Computed values

## Cr3Co [Cmcm]
PET-OMat-S (machine-learned potential) results
average volume per atom: 11.4 Å³ per atom

## monoclinic Ag<sub>4</sub>Au<sub>2</sub>PtNi [Pm], -1.5% biaxial strain parallel to (001)
r2SCAN meta-GGA results
average volume per atom: 15.9 Å³ per atom

## CaSe [P63/mmc]
r2SCAN meta-GGA results
average volume per atom: 26.6 Å³ per atom

## MgZrZn [P4/nmm]
HSE06 hybrid DFT results
average volume per atom: 19.8 Å³ per atom

## NbW2S3Se3 [P3m1]
rev-vdW-DF2 results
average volume per atom: 19.6 Å³ per atom

## orthorhombic CSe<sub>2</sub> (carbon diselenide) [Pbcn]
DFT-LDA results
average volume per atom: 25.2 Å³ per atom

## monoclinic Si (silicon) [C2/m], +1.2% biaxial strain parallel to (010)
HSE06 hybrid DFT results
average volume per atom: 21.3 Å³ per atom
experimental value: unstrained Si (Fd-3m): volume 20.02 Å³/atom (298 K, diffraction)

## tetragonal FeRu<sub>2</sub>Co [P4/mmm]
PET-OMat-S (machine-learned potential) results
average volume per atom: 12.2 Å³ per atom

## η-Sn<sub>4</sub>Au [Ccce], +2% axial strain in the [010] direction
r2SCAN meta-GGA results
average volume per atom: 25.7 Å³ per atom
experimental value: unstrained Sn4Au (Aea2): volume 24.84 Å³/atom (diffraction)

## rhombohedral Co<sub>3</sub>RuNbTa [R3m], +0.8% biaxial strain parallel to (11-20)
GGA-PBEsol results
average volume per atom: 13.1 Å³ per atom

## ZrTaBSn [P3m1]
GGA-PBEsol results
average volume per atom: 17.2 Å³ per atom

## trigonal MoV<sub>2</sub>CrN<sub>4</sub> [P-3m1]
r2SCAN meta-GGA results
average volume per atom: 8.8 Å³ per atom

## monoclinic C<sub>3</sub>Cl<sub>3</sub>N<sub>3</sub> [C2/c], external pressure of 2 GPa
rVV10 results
average volume per atom: 15.1 Å³ per atom
experimental value: C3Cl3N3 (Pmmn) at ambient pressure: volume 21.63 Å³/atom (diffraction)

## triclinic C<sub>16</sub>H<sub>4</sub>Cl<sub>4</sub>N<sub>4</sub> [P-1]
HSE06+D3 results
average volume per atom: 13.2 Å³ per atom
experimental value: volume 12.89 Å³/atom (296 K, diffraction)

## monoclinic FeMn<sub>3</sub>B<sub>3</sub>C [Pm], +2.4% biaxial strain parallel to (001)
HSE06 hybrid DFT results
remark: doubtful: it relaxed to a cell whose proportions differ from the given one's by over 8%
average volume per atom: 9.3 Å³ per atom

## monoclinic C<sub>6</sub>H<sub>4</sub>ClNO [P2<sub>1</sub>], +2% biaxial strain parallel to (100)
r2SCAN+D3(BJ) results
average volume per atom: 11.9 Å³ per atom

## rhombohedral Ge<sub>3</sub>AsO<sub>4</sub>F<sub>3</sub> [R3], external pressure of 4 GPa
GGA-PBEsol results
average volume per atom: 14.0 Å³ per atom

## orthorhombic BiSr<sub>2</sub>TlO<sub>5</sub> [Immm]
LAK results
average volume per atom: 17.7 Å³ per atom

## rhombohedral SbBSe [R-3m]
r2SCAN+rVV10 results
average volume per atom: 19.1 Å³ per atom

## monoclinic SnZn<sub>6</sub>S<sub>3</sub>Se<sub>4</sub> [Cm]
MACE-MPA-0 (machine-learned potential) results
average volume per atom: 28.1 Å³ per atom

## Ti2CN [P3m1]
GFN1-xTB (tight binding) results
average volume per atom: 9.6 Å³ per atom

## trigonal BiSbSe<sub>2</sub>Te [P3m1]
rev-vdW-DF2 results
average volume per atom: 30.6 Å³ per atom

## tetragonal Zn<sub>2</sub>Mg<sub>2</sub>SSe<sub>3</sub> [P-42<sub>1</sub>m]
GGA-PBEsol results
average volume per atom: 23.3 Å³ per atom

## tetragonal Zn<sub>4</sub>Li<sub>10</sub>O<sub>9</sub> [P4<sub>2</sub>/nmc], +1.5% biaxial strain parallel to (001)
r2SCAN+D3(BJ)-ATM results
average volume per atom: 9.5 Å³ per atom

## AlSiSb [P-3m1]
MACE-MPA-0 (machine-learned potential) results
average volume per atom: 26.6 Å³ per atom

## orthorhombic Cu<sub>4</sub>Ti<sub>2</sub>HfSi<sub>4</sub> [Imm2], +1% biaxial strain parallel to (010)
r2SCAN meta-GGA results
average volume per atom: 14.1 Å³ per atom

## trigonal TlSrO<sub>6</sub>I [P312], -1% axial strain in the [1-100] direction
r2SCAN meta-GGA results
average volume per atom: 15.3 Å³ per atom

## monoclinic ordered AlP<sub>0.625</sub>As<sub>0.375</sub> [Pm]
HSE06 hybrid DFT results
average volume per atom: 21.4 Å³ per atom

## rhombohedral Al<sub>2</sub>Sc<sub>3</sub>Y<sub>3</sub>N<sub>8</sub> [R3m]
GGA-PBEsol results
average volume per atom: 11.6 Å³ per atom

## GeO2 [Pbca]
GGA-PBEsol results
average volume per atom: 9.8 Å³ per atom
experimental value: GeO2 (P42/mnm): volume 9.20 Å³/atom (diffraction)

## trigonal Ag<sub>2</sub>CaS<sub>2</sub> [P-3m1], external pressure of 20 GPa
HSE06 hybrid DFT results
average volume per atom: 17.1 Å³ per atom

## Ga2Al2B3As7 [R3m], +1.5% biaxial strain in the (0001) plane
r2SCAN meta-GGA results
average volume per atom: 19.3 Å³ per atom